Calculated properties

DFT (PBEsol) run on Na2IrBr5 (P4/mmm) finished: density of states within about 0.2 eV of the Fermi energy = 0.548 states/eV per atom
SOGGA run on Na2ZnSnSe4 (I-42m), ordered, space group I-42m, 100% unlike pairs finished: computed band-gap energy = 1.41 eV
BEEF-vdW run on LuNi5 (P6/mmm) finished: atomic volume = 13.6 A^3/atom; vs experimental value: volume 13.39 Å³/atom (diffraction)
rVV10 run on C14H4S12 (P-1), under uniaxial strain of +3% in the [010] direction, other dimensions fixed finished: E_strain = 1.143 meV/atom, uniaxial stress σ (positive in tension) = 0.720 GPa
rSCAN run on Mo3CrAl2C2 (P3m1) (remark: doubtful: it includes the strain energy of another functional's geometry) finished: E_f = -0.18 eV atom⁻¹
GW (G0W0@r2SCAN) run on titanium orthosilicate (I4_1/a), under uniaxial strain of +4.5% in the [110] direction, other dimensions fixed finished: computed band-gap energy = 3.81 eV
DFT (PBEsol) run on NpCu4Al8 (I4/mmm), (001) in-plane biaxial strain of +4.5% finished: relative change in the (001) interplanar spacing = -2.512 %
DFT (r2SCAN) run on zinc(II) iodide, two-dimensional crystal finished: electron affinity (EA) = 3.96 eV
vdW-DF-cx run on TeAsBr (P3m1) finished: incompressibility = 37 GPa
DFT (PBEsol) run on Mg4Pd3In (P4/mmm), ε_[001] = +1.2%, uniaxial finished: atomic volume = 16.9 A^3/atom
hybrid DFT (HSE06) run on Rb2PbHfSe4 (P1) finished: computed band-gap energy = 1.58 eV
PBEsol+DMFT run on BaSrRu2O6 (Imm2), under uniaxial strain of +1.5% in the [001] direction, other dimensions fixed finished: maximum long-time d-shell magnetic moment in the paramagnetic phase = 1.182 Bohr magnetons, largest instantaneous d-electron local moment = 1.841 Bohr magnetons, quasiparticle mass enhancement 1/Z = 2.459